Computed values

| Crystal | Space group | experimental value | Theory | Remark | Result |
|---|---|---|---|---|---|
| 3R-WSe₂ | - | WSe2 (P63/mmc): Young's modulus = 258.6 GPa (monolayer) | GFN1-xTB (tight binding) | doubtful: it relaxed to a cell whose proportions differ from the given one's by over 8% | arithmetic mean of the Voigt and Reuss shear moduli 39.49 GPa; Young's modulus E in the Hill approximation 95.29 GPa; c11 183.6 GPa; c12 25.10 GPa; c13 13.95 GPa |
| CaBe2Ge2-type ThNi₂P₂ | - | - | SevenNet-l3i5 (machine-learned potential) | - | arithmetic mean of the Voigt and Reuss shear moduli 57.29 GPa; Young's modulus E in the Hill approximation 154.7 GPa; c11 247.4 GPa; c12 132.5 GPa; c13 136.1 GPa; c33 245.8 GPa |
| Al3PAs2 | Imm2 | - | GFN1-xTB (tight binding) | - | arithmetic mean of the Voigt and Reuss shear moduli 31.83 GPa; Young's modulus E in the Hill approximation 82.66 GPa; Poisson's ratio from the Hill-averaged bulk and shear moduli 0.298; empirically predicted hardness HV 4.807 GPa; polycrystalline P-wave velocity 5.733 km/s; transverse acoustic velocity vT in polycrystalline form 3.074 km/s |
| In₄PN₃ | No. 215 | - | optB86b-vdW | - | arithmetic mean of the Voigt and Reuss shear moduli 40.16 GPa; Young's modulus E in the Hill approximation 106.7 GPa; c11 137.0 GPa; c12 87.04 GPa; c44 55.23 GPa; Poisson's ratio from the Hill-averaged bulk and shear moduli 0.329 |
| YGaN₂ | No. 123 | - | GGA-PBE | - | arithmetic mean of the Voigt and Reuss shear moduli 99.04 GPa; Young's modulus E in the Hill approximation 244.3 GPa; c11 303.7 GPa; c12 55.60 GPa; c13 96.80 GPa; c33 269.7 GPa |
| InGa₂P₂Sb | No. 156 | - | PET-MAD-S 1.6 (machine-learned potential) | - | arithmetic mean of the Voigt and Reuss shear moduli 30.08 GPa; Young's modulus E in the Hill approximation 77.18 GPa; c11 95.17 GPa; c12 36.11 GPa; c13 36.08 GPa; c33 131.7 GPa |
| BaSrHf₂O₆ | No. 225 | - | LDA | - | arithmetic mean of the Voigt and Reuss shear moduli 110.6 GPa; Young's modulus E in the Hill approximation 276.3 GPa; Poisson's ratio from the Hill-averaged bulk and shear moduli 0.249; polycrystalline P-wave velocity 6.358 km/s; transverse acoustic velocity vT in polycrystalline form 3.674 km/s; elastic Debye temperature θD 506.9 K |
| TaNbO₄ | No. 14 | - | SevenNet-0 (machine-learned potential) | - | arithmetic mean of the Voigt and Reuss shear moduli 66.67 GPa; Young's modulus E in the Hill approximation 181.1 GPa; Poisson's ratio from the Hill-averaged bulk and shear moduli 0.358; polycrystalline P-wave velocity 6.263 km/s; transverse acoustic velocity vT in polycrystalline form 2.944 km/s; elastic Debye temperature θD 429.1 K |
| cubic perovskite BaSnO₃ | - | shear modulus = 99.9 GPa (cubic, ceramic), Young's modulus = 244 GPa (powder, ultrasonic pulse-echo) | AM05 | - | arithmetic mean of the Voigt and Reuss shear moduli 95.12 GPa; Young's modulus E in the Hill approximation 229.9 GPa; c11 265.3 GPa; c12 64.47 GPa; c44 91.74 GPa |
| GeSi₇ | No. 115 | - | PET-OMat-S (machine-learned potential) | - | arithmetic mean of the Voigt and Reuss shear moduli 58.76 GPa; Young's modulus E in the Hill approximation 142.8 GPa; c11 171.5 GPa; c12 26.84 GPa; c13 53.55 GPa; c33 142.1 GPa |
| WZ AlAs | - | AlAs (F-43m): shear modulus = 44 GPa, Young's modulus = 116 GPa | GGA-PBEsol | - | arithmetic mean of the Voigt and Reuss shear moduli 37.99 GPa; Young's modulus E in the Hill approximation 96.98 GPa; c11 128.2 GPa; c12 50.64 GPa; c13 36.43 GPa |
| RuPtNi₆ | No. 25 | - | PET-OMat-S (machine-learned potential) | - | arithmetic mean of the Voigt and Reuss shear moduli 75.71 GPa; Young's modulus E in the Hill approximation 201.5 GPa |